| Formula | Space group | Case | experiment | Method | Remark | Result |
|---|---|---|---|---|---|---|
| NbN | Fm-3m | at 5 GPa | - | r2SCAN | doubtful | electronic density of states near the Fermi level (within about 0.2 eV) 0.449 states/eV per atom |
| NbTa2TiC4 | R3m | -2% equibiaxial strain in (0001) | - | PBEsol | - | electronic density of states near the Fermi level (within about 0.2 eV) 0.300 states/eV per atom; energy difference ΔE with respect to the unstrained lattice 17.78 meV/atom; mean in-plane stress σ∥ (positive = tensile) -13.53 GPa |
| TiBaPCl | R3m | using the BaHfPCl cell parameters | - | PBEsol | doubtful | electronic density of states near the Fermi level (within about 0.2 eV) 0.576 states/eV per atom |
| TiNiCu | I4mm | +2% uniaxial strain along [110], other dimensions held | - | PBE | - | electronic density of states near the Fermi level (within about 0.2 eV) 0.462 states/eV per atom; average vF 3.602 10⁵ m/s |
| Ni3Mn2CrP3 | Amm2 | - | - | PBEsol | - | electronic density of states near the Fermi level (within about 0.2 eV) 0.728 states/eV per atom; electron spin polarization in an energy window around EF -23.14 %; largest single-site spin moment (m_max) 2.359 μ_B |
| copper | - | - | shear modulus 48 GPa (fcc), Young's modulus 130 GPa (fcc, 298 K), C11 168.4 GPa (cubic, single crystal, 298 K), C12 121.4 GPa (single crystal, 300 K) | PBE | - | electronic density of states near the Fermi level (within about 0.2 eV) 0.305 states/eV per atom; average vF 10.87 10⁵ m/s; arithmetic mean of the Voigt and Reuss shear moduli 50.78 GPa; E_VRH 136.1 GPa; elastic modulus C11 176.7 GPa; elastic modulus C12 124.3 GPa |
| TiVI6 | P-31m | -0.5% uniaxial strain along [0001] | - | PBE+D3(BJ) | - | electronic density of states near the Fermi level (within about 0.2 eV) 0.561 states/eV per atom; electron spin polarization in an energy window around EF 56.34 %; largest single-site spin moment (m_max) 2.128 μ_B; energy difference ΔE with respect to the unstrained lattice 0.187 meV/atom; uniaxial stress (tension positive) -0.252 GPa |
| ordered In0.5Ga0.5N | P4/mmm | - | - | TPSS | doubtful | electronic density of states near the Fermi level (within about 0.2 eV) 0.098 states/eV per atom |
| Cu3Ir | Cmmm | at a pressure of 4 GPa | - | LAK | - | electronic density of states near the Fermi level (within about 0.2 eV) 0.518 states/eV per atom; average vF 5.476 10⁵ m/s |
| nickel(II) telluride | - | 2D slab, using the CuTe cell parameters | - | PBEsol | doubtful | electronic density of states near the Fermi level (within about 0.2 eV) 0.991 states/eV per atom |
| WSiC2 | P63mc | +3% equibiaxial strain in (0001) | - | r2SCAN | - | electronic density of states near the Fermi level (within about 0.2 eV) 0.452 states/eV per atom; energy difference ΔE with respect to the unstrained lattice 29.88 meV/atom; mean in-plane stress σ∥ (positive = tensile) 12.98 GPa |
| SbNbS4 | P-6m2 | - | - | PBEsol | - | electronic density of states near the Fermi level (within about 0.2 eV) 0.633 states/eV per atom |
| WTaSe4 | - | 2D slab | - | r2SCAN | - | electronic density of states near the Fermi level (within about 0.2 eV) 0.478 states/eV per atom |
| PdNi3 | Pm-3m | using the PdPt3 cell parameters | - | PBEsol | - | electronic density of states near the Fermi level (within about 0.2 eV) 2.153 states/eV per atom; electron spin polarization in an energy window around EF -84.31 %; arithmetic mean of the Voigt and Reuss shear moduli 35.44 GPa; E_VRH 82.17 GPa; elastic modulus C11 76.21 GPa; elastic modulus C12 22.15 GPa |
| VMoS2Te2 | P3m1 | - | - | LDA | - | electronic density of states near the Fermi level (within about 0.2 eV) 0.421 states/eV per atom; electron spin polarization in an energy window around EF -35.98 %; largest single-site spin moment (m_max) 0.530 μ_B |
| platinum silicide | Pnma | using the NiSi cell parameters | - | PBE | - | electronic density of states near the Fermi level (within about 0.2 eV) 0.197 states/eV per atom |